Computed values

We ran PBEsol on the rubidium potassium lanthanum bromide RbK₂LaBr₆ [R3] (-1% biaxial strain parallel to (0001)) and found that its V/N is 40 A^3/atom.
We ran SCAN+rVV10 on Pt6ZnGa [Cmmm] and found that its V/N is 14 A^3/atom.
When zinc-blende titanium nitride is calculated with LDA, the V/N is 12 A^3/atom. Measurements on TiN (Fm-3m) find a volume of 9.49 Å³/atom (diffraction).
When Eu1 I1 La2 O4 [P4/mmm] is calculated with LDA+U, the V/N is 19 A^3/atom.
When Pb4 S1 Se2 Te1 [R3m] (+3% biaxial strain parallel to (112̄0)) is calculated with GFN1-xTB (tight binding), the V/N is 27 A^3/atom.
We ran MACE-MPA-0 (machine-learned potential) on the Ba-Ca-Al compound Ba₂CaAl [P4/mmm] and found that its V/N is 44 A^3/atom.
When Be2 Cd2 S1 Te3 [P4̄m2] is calculated with PBEsol+D3, the V/N is 25 A^3/atom.
We ran rev-vdW-DF2 on Ta3NbW2C3 [P3m1] and found that its V/N is 13 A^3/atom.
When SnSe [P21/m] is calculated with rVV10, the V/N is 29 A^3/atom. When SnSe (Fm-3m) is measured, the volume is 27.27 Å³/atom (diffraction).
When B1 Ga1 P2 [R3m] is calculated with r2SCAN+D4, the V/N is 16 A^3/atom.
When C3 Si3 Sn2 [R3m] is calculated with PBEsol, the V/N is 17 A^3/atom.
When the indium gallium aluminum nitride InGaAl₂N₄ [P4̄2m] (+1% biaxial strain parallel to (001)) is calculated with PBEsol, the V/N is 12 A^3/atom.